{"formula": "rhombohedral arsenic(III) selenide (As₂Se₃)", "sg": "R3̄m", "xc": "DFT (LDA)", "atomic volume [Å3/atom]": 23, "measured": "As2Se3 (P21/c): volume = 25.62 Å³/atom (diffraction)"}
{"formula": "monoclinic Ta₂AsP", "sg": "Pc", "xc": "optB88-vdW", "atomic volume [Å3/atom]": 17}
{"formula": "wurtzite boron monophosphide", "sg": "P6₃mc", "xc": "DFT-PBE", "atomic volume [Å3/atom]": 12, "measured": "BP (F-43m): volume = 11.77 Å³/atom (diffraction)"}
{"formula": "orthorhombic V₂AlB₂", "sg": "Cmmm", "xc": "DFT-PBEsol", "atomic volume [Å3/atom]": 10}
{"formula": "triclinic VMoS₄", "sg": "P1̄", "xc": "vdW-DF", "atomic volume [Å3/atom]": 19}
{"formula": "orthorhombic In₂GaAs₂Sb", "sg": "Imm2", "xc": "PET-MAD-S 1.6 (machine-learned potential)", "atomic volume [Å3/atom]": 28}
{"formula": "triclinic Li₂Al₂SiGe₃O₁₂", "sg": "P1", "xc": "SevenNet-0 (machine-learned potential)", "atomic volume [Å3/atom]": 11}
{"formula": "rhombohedral InGaSe₂", "sg": "R3m", "xc": "PBE+D3(BJ)", "atomic volume [Å3/atom]": 27}